First-principles data

At the HSE06@PBE level, a 2D form of Mo3S5Te shows a calculated smallest direct gap of 2.213 eV. According to HSE06@PBE, LaAs2AlO6 (space group R3) (at 7.5 GPa) has a calculated smallest direct gap of 4.806 eV. At the WC level, rhombohedral BaTiO3 (space group R3m) shows a calculated smallest direct gap of 2.618 eV. As measured, BaTiO3 (tetragonal, P4mm) has a smallest direct gap of 3.05 eV (single crystal, 298 K, from k^2 extrapolation, optical absorption edge). According to DFT (PBE), ordered RuGe0.5Si0.5 (space group P2_1) has a calculated smallest direct gap of 0.283 eV. Measurements on RuGe0.5Si0.5 (alloy, P213) find a band gap of 0.2 eV (electrical transport). At the HSE06 hybrid DFT level, KLaSn2O6 (space group P4/mmm) shows a calculated smallest direct gap of 3.264 eV. According to optB88-vdW, ordered Hf0.5Ti0.5S2 (space group P-3m1) has a calculated smallest direct gap of 0.502 eV. At the DFT (PBEsol) level, a 2D form of MoS3 shows a calculated smallest direct gap of 1.333 eV. According to DFT (PBE), CsAlO2 (space group Fd-3m) has a calculated smallest direct gap of 4.235 eV. At the PBE0 level, MgCdZnO3 (space group P3m1) shows a calculated smallest direct gap of 3.231 eV. At the HSE06@PBE level, ordered ZnTe0.75S0.25 (space group Cm) (+1% uniaxial strain along [010]) shows a calculated smallest direct gap of 1.471 eV. At the HSE06+D3(BJ)-ATM level, Mg3ZnO4 (space group Cmmm) (+2.4% biaxial strain in the (001) plane) shows a calculated smallest direct gap of 4.978 eV. According to HSE06@PBE, In3GaSe3S (space group P3m1) (-1.5% biaxial strain in the (0001) plane) has a calculated smallest direct gap of 1.426 eV.